At the PBE+U level, AuCoAsO4 [P2_1/c] shows a volume of 17.0 Å³ per atom.
At the Tersoff (force field) level, Si3Ge5 [P-43m] (under biaxial strain of -0.5% in the (001) plane) shows an energy relative to the unstrained cell of 0.520 meV/atom and a mean in-plane stress, positive in tension of -0.777 GPa.
According to DFT (PBE), Ta3Cr3Ga2 [Pmm2] has a net moment of 0.02 μB per atom.
At the DFT (r2SCAN) level, a two-dimensional (2D) nanosheet of FeBr2 (biaxial in-plane strain ε = +1%) shows a density of states within about 0.2 eV of the Fermi level of 0.916 states/eV per atom, a spin polarisation near the Fermi level of -100 %, a largest spin moment on one atom of 3.588 μB, an energy relative to the unstrained cell of 1.199 meV/atom and a mean in-plane stress, positive in tension of 0.509 N/m.
At the DFT (PBEsol) level, La3Ag3Si2Ge [P-6] shows a volume of 22.0 Å³ per atom.
According to MACE-MPA-0 (machine-learned potential), AlNbO4 [Pnc2] (remark: without LO-TO splitting) has a top optical phonon of 830 cm⁻¹.
According to DFT (PBE), Li6GeWS8 [P-42m] has a lowest optical phonon at the zone centre (negative if imaginary) of 18.02 cm⁻¹.
At the DFT (PBEsol) level, D03 Cu3Al [Fm-3m] (lattice fixed to that of Ni3Al) shows a density of states within about 0.2 eV of the Fermi level of 0.252 states/eV per atom and a mean Fermi velocity of 12.16 10⁵ m/s.
According to hybrid DFT (HSE06), Pb2HfTiO6 [R3m] has a calculated smallest direct gap of 4.199 eV.
At the DFT (PBEsol) level, Al5C3As [P6_3mc] shows a density of states within about 0.4 eV of the Fermi level of 0.106 states/eV per atom.
According to SevenNet-l3i5 (machine-learned potential), InAl3As4 [R3m] (under biaxial strain of +1.6% in the (0001) plane) has an energy relative to the unstrained cell of 4.699 meV/atom and a mean in-plane stress, positive in tension of 1.843 GPa.
According to HSE06@PBE, Na4SrSe2F2 [P4/mmm] has a calculated smallest direct gap of 2.441 eV.
According to DFT (r2SCAN), SnSi3 [Cmcm] has a transverse speed of sound in a polycrystal of 3.835 km/s and an elastic Debye temperature of 441.8 K.
At the AM05 level, SnPbO3 [Amm2] (under biaxial strain of -2.4% in the (001) plane) shows a mean electron mass of 0.25 electron masses.
According to PET-OMat-S (machine-learned potential), Li3Mg3Ag2 [Amm2] (-1% biaxial strain in the (001) plane) has a volume of 18.4 Å³ per atom.
When unstrained AgReO4 (I41/a) is measured, the volume is 14.18 Å³/atom (297 K, diffraction). At the PET-OMAD-S (machine-learned potential) level, AgReO4 [I41/a] (+2.4% biaxial strain in the (100) plane) shows a volume of 13.8 Å³ per atom.